DFT results

Formula & Space group & Case & Theory & Remark & Result & experimental value \\
\hline
polar orthorhombic (Pca21) HfO2 with Y on 6.25% of the cation sites, Si on 3.12% of the cation sites and compensating vacancies on 1.56% of the O sites & - & stress-free, one quasi-random Hf29Y2SiO63 cell & HSE06 & not checked against measurements & lattice parameter a 5.254 angstrom; cell length b 5.053 angstrom; lattice parameter c 5.083 angstrom & - \\
layered hexagonal AlN (constrained planar) with 16.7% of the cations replaced by Sc in complete columns along the c axis & - & relaxed lattice, Al₄₀Sc₈N₄₈ simulation cell & r²SCAN+rVV10 & - & lattice parameter a 3.350 angstrom; lattice parameter c 4.243 angstrom & - \\
perovskite SrTiO₃ supercell of 4 formula units with 2 Ti replaced by Ga and 1 O removed & - & lowest arrangement found, stress-free, space group Amm2, pseudocubic axes a ≤ b ≤ c & LDA & not checked against measurements; its symmetry isn't settled & lattice parameter a 3.825 angstrom; unit-cell dimension b 3.865 angstrom; c 3.900 angstrom; V/f.u. 57.64 Å^3; average bond angle at anions shared by neighboring octahedra 169.5 ° & - \\
w-AlN:Sc with Sc at 41.7% of cation sites & - & stress-free, Al₂₈Sc₂₀N₄₈ SQS supercell, one configuration & r²SCAN+rVV10 & - & lattice parameter a 3.308 angstrom; lattice parameter c 4.976 angstrom & - \\
W & Im3̄m & held under 4 GPa hydrostatic compression & r2SCAN & - & lattice parameter a 3.154 angstrom & W (bcc, Im-3m) at ambient pressure: a = 3.16 Å (298 K) \\
rock-salt HfN & Fm3̄m & - & RPBE & - & lattice parameter a 4.5746 angstrom & a = 4.525 Å \\
zinc blende Al₀.₈₃Sc₀.₁₇N doped with 8.33% In on the cation sites & - & stress-free, Al₃₆Sc₈In₄N₄₈ SQS supercell, one configuration & r²SCAN+rVV10 & not checked against measurements & lattice parameter a 4.497 angstrom & - \\
CaNi₂As₂ & I4/mmm & - & r2SCAN & - & lattice parameter a 4.051 angstrom; c 9.949 angstrom & a = 4.055, c = 9.921 Å (collapsed-tetragonal ThCr2Si2-type, single crystal, 300 K, single-crystal XRD) \\